crystal	space group	system	experiment	functional	remark	result
Pb3TiO5	P4mm	-	-	the study of doping limits (r2SCAN+rVV10, against HSE06's band edges)	-	p-type doping limit above the VBM 0.56 eV; n-type doping limit below the conduction band minimum 0.83 eV
CdP2	Pna21	-	-	r2SCAN+rVV10	-	total magnetic moment per atom 0.0 μ_B/atom
MgPd5S	P4/mmm	-	-	r²SCAN	-	total magnetic moment per atom 0.0 μ_B/atom
BGaO4Pb	Pnma	-	-	r²SCAN	-	O vacancy formation energy E_vac at the surface 4.11 eV
Au2Bi4Rb	P42/mnm	-	-	r2SCAN+rVV10	-	bulk modulus 53 GPa
AsHgRb(11-20) surface	P63/mmc	-	-	r2SCAN+rVV10	-	surface energy 0.5 J/m²
Be15Hg17Te32	I-4	no spin	-	HSEsol	-	E_form -0.4 eV/atom
Bi2Ge3Te6	R3m	-	volume 28.37 Å³/atom (diffraction)	r2SCAN+rVV10	-	volume per atom 31 A^3/atom
Eu3InO	Pm-3m	-	-	r²SCAN	the magnetic order is undecided	maximum on-site magnetic moment 6.67 μB; magnetisation μ0M 0.00 T; magnitude of the spin polarisation P at the Fermi energy 0.00 %; energy change from FM to the most stable non-FM ordering -1 meV per magnetic atom
Pd4Se(110) surface	P-421c	-	-	r2SCAN+rVV10	-	surface energy 1.5 J/m²
O32SbSi7Sr16(100) surface	P1	-	-	r²SCAN	may be polar	surface energy 0.9 J/m²
Al3Ga2O8	C2/m	-	-	r²SCAN	-	ρ_calc 4.57 g/cm^3; decomposition energy ΔEd (compound minus competing phases) 94 meV atom⁻¹; cohesive energy per atom 5.63 eV/atom; DOS(EF) 0.25 per eV per atom